{"compound": "RhSb3", "space_group": "Im-3", "expt.": "volume = 24.59 Å³/atom (diffraction)", "method": "BLYP", "atomic volume [Å³ per atom]": 27.4}
{"compound": "orthorhombic zirconium triiodide", "space_group": "Pmmn", "expt.": "ZrI3 (P63/mcm): volume = 37.78 Å³/atom (diffraction)", "method": "rev-vdW-DF2", "atomic volume [Å³ per atom]": 37.2}
{"compound": "tetragonal lanthanum copper oxyselenide", "space_group": "P4/nmm", "expt.": "volume = 18.19 Å³/atom (diffraction)", "method": "optB86b-vdW", "atomic volume [Å³ per atom]": 17.8}
{"compound": "delta-tantalum nitride", "expt.": "TaN (P6/mmm): volume = 11.31 Å³/atom (diffraction)", "method": "vdW-DF3-opt2", "atomic volume [Å³ per atom]": 10.6}
{"compound": "orthorhombic PbBiO2Cl", "space_group": "Cmcm", "expt.": "volume = 19.49 Å³/atom (diffraction)", "method": "rev-vdW-DF2", "atomic volume [Å³ per atom]": 19.7}
{"compound": "orthorhombic beryllium aluminate", "space_group": "Pnma", "expt.": "volume = 8.16 Å³/atom (diffraction)", "method": "BLYP", "atomic volume [Å³ per atom]": 8.5}
{"compound": "trigonal strontium bismuth oxide SrBi2O6", "space_group": "P-31m", "expt.": "volume = 15.77 Å³/atom (diffraction)", "method": "BLYP", "atomic volume [Å³ per atom]": 17.3}
{"compound": "orthorhombic perovskite strontium plumbate", "expt.": "volume = 14.54 Å³/atom (diffraction)", "method": "DFT-r2SCAN", "atomic volume [Å³ per atom]": 14.8}
{"compound": "weissbergite (thallium antimony sulfide)", "space_group": "P-1", "expt.": "volume = 26.66 Å³/atom (diffraction)", "method": "PBE0", "atomic volume [Å³ per atom]": 28.7}
{"compound": "tetragonal Pb4Ga4GeS12", "space_group": "P-42_1c", "expt.": "volume = 23.43 Å³/atom (293 K, diffraction)", "method": "DFT-PBEsol", "atomic volume [Å³ per atom]": 23.0}
{"compound": "monoclinic Sm2Mn3Sb4S12", "space_group": "C2/m", "expt.": "volume = 22.05 Å³/atom (293 K, diffraction)", "method": "PBE0", "atomic volume [Å³ per atom]": 22.3}
{"compound": "La3CuGeSe7", "space_group": "P63", "expt.": "volume = 25.46 Å³/atom (diffraction)", "method": "HSE06+D3", "atomic volume [Å³ per atom]": 24.3}
{"compound": "monoclinic tellurium tetrachloride", "space_group": "C2/c", "expt.": "volume = 30.23 Å³/atom (diffraction)", "method": "BLYP", "remark": "it relaxed far from the starting structure", "atomic volume [Å³ per atom]": 129.7}
{"compound": "orthorhombic potassium niobium sulfide K4Nb2S11", "space_group": "Pca2_1", "expt.": "volume = 25.87 Å³/atom (293 K, diffraction)", "method": "PBE+D3", "atomic volume [Å³ per atom]": 25.2}
{"compound": "spinel zinc cobaltite", "method": "PBE0", "atomic volume [Å³ per atom]": 9.3}
{"compound": "CdI2-type tin diselenide", "expt.": "volume = 25.64 Å³/atom (diffraction)", "method": "DFT-HSE06", "atomic volume [Å³ per atom]": 29.9}